Simulation summary

Crystal; Space group; System; Functional; Remark; Result; experimental value
Al2 As2 Cs2 O9; P-1; -; hybrid DFT (HSE06); -; "calculated largest energy gap near the Fermi level 5.912 eV; calculated energy separation between the highest filled and lowest empty states 5.912 eV"; -
Cl3 K1 Mn1; P21/m; -; DFT (r2SCAN); "not the ground state; doubtful"; hole conductivity effective mass (directional harmonic mean) 1.504 m₀; -
CaPdIn2; Cmcm; (001) surface, 3.9 Å film; HSE03; -; electronic DOS in a window of about ±0.2 eV centered on the Fermi energy 0.914 states/eV per atom; -
Cu3 Ga3 Se8 Si1; P-4; Ag dopant on a Cu site (AgCu) (site 2 of 2), on 1 of 6 sublattice sites; r2SCAN+rVV10; -; "calculated largest energy gap near the Fermi level 1.254 eV; calculated energy separation between the highest filled and lowest empty states 1.254 eV"; -
Ag1 As1 O4 Zn1; I-4; (100) face, 5.0 Å thick; DFT (r2SCAN); -; conduction band minimum below the vacuum level 3.91 eV; -
Al1 Hf4 Ni1; P4/mcc; (101) face, 4.1 Å thick; DFT-LDA; -; calculated energy band gap 0.00 eV; -
Rh5 Si1 Zn4; P4/mmm; (101) face, 11.6 Å thick; hybrid DFT (HSE06); doubtful: it includes the strain energy of another functional's geometry; surface energy 2.09 J/m²; -
scrutinyite-type SnO2; -; (110) face, 7.3 Å thick; DFT (PBEsol); -; surface energy 1.25 J/m²; -
ordered SnS0.25Se1.75; Cm; two-dimensional crystal, 1 layer thick; r2SCAN+D3(BJ); -; formation energy -0.38 eV/atom; -
CaYAgS3; P21/m; (001) surface, 8.8 Å film; HSEsol; doubtful: it includes the strain energy of another functional's geometry; surface energy 0.47 J/m²; -
Cr2 Nb1 Se6; C2/m; -; DFT (r2SCAN); -; net spin moment 0.59 μB per atom; -
Cu2 Pt2 Ru1 Ta1; Imm2; -; MACE-MPA-0 (machine-learned potential); -; V/N 14.5 Å^3/atom; -
Ag1 Al1 La4 Zn2; R-3m; (10-10) face, 7.6 Å thick; r2SCAN+SOC; -; work function Φ 2.94 eV; -
AgTl2I3; R-3; Te substituting for I (1-fold site), 1 in 18; DFT (r2SCAN); -; "a 10.54 Å; unit cell dimension c 20.06 Å; mean shortest interatomic distance from the doping site 2.683 Å; volume change per atom -0.942 %"; -
In1 Ru3 Sc2; Cmmm; (100) face, 6.6 Å thick; DFT (PBEsol); -; surface energy 2.09 J/m²; -
S1 Sb3 Te2; P-3m1; neutral Te vacancy (VTe) (site 1 of 2), 48 atoms per supercell, pure elements as reference; optB86b-vdW; doubtful: it includes the strain energy of another functional's geometry; defect formation energy 1.70 eV; -
Mo1 Te2; P63mc; two-dimensional crystal, 1 layer thick; hybrid DFT (HSE06); -; conduction band minimum below the vacuum level 3.70 eV; Mo1 Te2 (P63/mmc): electron affinity = 4.14 eV (film, 5.6 nm, UPS valence edge combined with the Tauc gap)
Ag1 Pd2 Sc2; P4/mbm; (100) face, 14.7 Å thick; SOGGA; -; work function Φ 3.46 eV; -
Ca3 In3 Mg2; Immm; (010) face, 4.9 Å thick; hybrid DFT (HSE06); doubtful; electronic DOS in a window of about ±0.2 eV centered on the Fermi energy 0.286 states/eV per atom; -
In1 Mg1 Ni2; P63/mmc; -; PET-OMat-S (machine-learned potential); -; "C44 30.52 GPa; ν_H 0.320; longitudinal wave velocity of the polycrystalline aggregate 4.757 km s⁻¹; transverse sound velocity v_t of the polycrystalline aggregate 2.448 km s⁻¹; Debye temperature from elastic constants 327.9 K"; -
VMnNi14; P4/mmm; neutral B interstitial, 32-atom cell, from the pure elements; DFT (PBEsol); -; defect formation energy -0.14 eV; -
Cu7 Rh1; Fm-3m; neutral C interstitial (C_i), rhodium-rich, 32 atoms/cell; LAK; doubtful: it includes the strain energy of another functional's geometry; defect formation energy 2.27 eV; -
MgGeO3 ilmenite; -; -; DFT (r2SCAN); -; "a 4.945 Å; unit cell dimension c 13.73 Å"; a = 4.938, c = 13.743 Å (diffraction)
Al3 As1 P2; P21; C dopant on a P site (CP) (site 2 of 2), on 1 of 16 sublattice sites; DFT-LDA; doubtful: it includes the strain energy of another functional's geometry; substitution energy 2.55 eV; -
C1 N5 Nb2 Ti4; C2/m; -; DFT (PBEsol); -; Debye temperature from elastic constants 842.5 K; -
FrK2NbO4; I-42m; neutral Fr vacancy, 32-atom cell; DFT (r2SCAN); -; "average outward movement of the atoms coordinating the defect site 0.151 Å; largest atomic shift in the host crystal 0.259 Å"; -
Al1 Co1 Mo1 Ti3; Amm2; -; PET-OMat-S (machine-learned potential); -; formation energy -0.30 eV/atom; -
kotulskite (PdTe); -; As dopant on a Te site (AsTe), on 1 of 24 sublattice sites; rev-vdW-DF2; doubtful; electronic DOS in a window of about ±0.4 eV centered on the Fermi energy 0.438 states/eV per atom; -
Au2 Pt1 Sc4 Zn1; R-3m; (11-20) face, 11.7 Å thick; DFT (PBEsol); -; work function Φ 3.75 eV; -
Al2 As3 Ga1; P3m1; (11-20) face, 6.0 Å thick; PBEsol+D3(BJ); doubtful: it includes the strain energy of another functional's geometry; surface energy 1.08 J/m²; -
YInO3; P63cm; Pb substituting for Y (site 2 of 2), 1 in 6; HLE17; -; "total spin moment m_s of the cell 1.011 μ_B; highest spin magnetic moment among all atomic sites 0.237 μ_B"; -
Ga6 Rh4 Y1; P-6m2; Cu dopant on a Rh site (CuRh) (9-fold site), on 1 of 12 sublattice sites; hybrid DFT (HSE06); -; substitution energy 1.54 eV; -